First-principles data

[GGA-PBEsol] (111) cubic LiTiCoGe surface [F4̄3m, cubic], no spin (remark: may be polar): surface energy per unit area = 1.87 J/m^2
[the study of adsorption in the RPA (on RPBE's orbitals and structures)] (001) tetragonal Pt₄Si surface [P4/nmm, tetragonal]: RPA site-preference energy of CO (top minus best other site) = 0.34 eV
[r²SCAN+rVV10] tetragonal TiZn₂In [P4/mmm, tetragonal]: degree of elongation of the equilibrium particle shape = 1, flatness of the minimum-surface-energy crystal shape = 1.03, proportion of the equilibrium particle surface occupied by the dominant facet type = 36 %, mean specific surface energy of the Wulff polyhedron = 1.719 J/m^2, E_form (5 nm NP) = -0.020 eV/atom, sphericity Ψ of the equilibrium particle shape = 0.96
[r²SCAN] cubic CaAuSb [F4̄3m, cubic]: rigidity modulus = 31 GPa, Young's modulus = 80 GPa
[r²SCAN+rVV10] rhombohedral Y₈CN₃ [R3̄m, rhombohedral]: mass per unit volume = 4.95 g/cm3, E_hull (compound itself excluded from the hull) = 52 meV/atom, cohesive energy = 5.81 eV/atom, electronic DOS g(EF) = 0.51 per eV per atom
[r²SCAN+U] cubic MgNi₃O₄ [Pm3̄m, cubic]: rigidity modulus = 116 GPa, Young's modulus = 292 GPa
[r²SCAN] (312) cubic V₆MnSi surface [Pm3̄, cubic]: E_vac − EF = 3.93 eV
[r²SCAN] monoclinic Hf₈C₂N₃ [C2/m, monoclinic]: formation energy per atom = -1.21 eV/atom
[r²SCAN] cubic Y₁₂Ni₆Bi [Im3̄, cubic] (remark: the magnetic order is undecided): net spin moment = 0.07 μB/atom
[HSE06] orthorhombic AgCuS (copper silver sulfide) [Pnma, orthorhombic]: computed Eg (direct) = 1.22 eV, computed E_gap with SO coupling = 1.22 eV [experiment: AgCuS (room-temperature orthorhombic (beta), Cmc21): band gap = 0.9 eV (optical diffuse reflectance)]
[r²SCAN] hexagonal ThCu₂ [P6/mmm, hexagonal]: transport spin polarization (negative if minority spins dominate) = 0.00 %, lowest plasma frequency ωp along any direction = 3.95 eV, maximum plasma frequency over all directions = 5.22 eV, ρλ figure of merit = 12.5 10⁻¹⁶ Ω m², product of bulk resistivity and mean free path along the most favourable axis = 10.8 10⁻¹⁶ Ω m², (ρλ)_max (worst axis) = 18.2 10⁻¹⁶ Ω m²
[HSE06 with spin-orbit coupling where it matters, averaged at 300 K, over all directions] HgCdSeS [R3m]: direction-averaged hole mass from HSE06 = 0.42 mₑ
[r²SCAN] cubic ordered Ge₀.₁₂₅Si₀.₈₇₅ [P4̄3m, cubic], interstitial Ni atom (Niᵢ): interstitial nickel binding energy = -0.76 eV, volume occupied by a single inserted Ni atom = 4.7 Å3, change in total cell magnetisation on addition of one nickel atom = 0.00 μ_B
[DD-RSH-CAM with spin-orbit coupling] monoclinic CaGeSe₂ [Pm, monoclinic]: computed band gap Eg = 1.06 eV
[r²SCAN] (112) tetragonal Y₄UPd₁₅ surface [P4/mmm, tetragonal]: surface energy per unit area = 1.68 J/m^2
[r²SCAN, against HSE06's band edges] wurtz-stannite Cu₂MgSiS₄, interstitial O atom (Oᵢ): acceptor level above the VBM = 1.18 eV, deepest defect transition level, from the nearer of the VBM and CBM = 1.39 eV
[r²SCAN] (100) orthorhombic Ti₁₃O₂₂ surface [Cmce, orthorhombic]: E_vac − EF = 3.32 eV
[r²SCAN] tetragonal MgZnGeS₄ [I4̄, tetragonal]: E_hull (compound itself excluded from the hull) = 49 meV/atom, cohesive energy = 3.58 eV/atom
[r²SCAN] Ta2V3Ge [P63/mmc]: formation energy per atom = -0.29 eV/atom
[r²SCAN] hexagonal Zr₂GaN [P6₃/mmc, hexagonal]: net spin moment = 0.00 μB/atom
[HSE06] tetragonal Li₁₀SiP₂S₁₂ [P4₂mc, tetragonal]: computed band gap Eg = 3.51 eV
[HSE06] orthorhombic ZnInON [Pca2₁, orthorhombic]: computed Eg (direct) = 1.36 eV, computed E_gap with SO coupling = 1.36 eV
[r²SCANh] triclinic YBi₂₃Ge₂O₄₀ [P1, triclinic]: mean atomic volume = 15.9 Å³/atom
[r²SCAN+rVV10] tetragonal Rb₂CaCl₄ [I4/mmm, tetragonal]: net spin moment = 0.00 μB/atom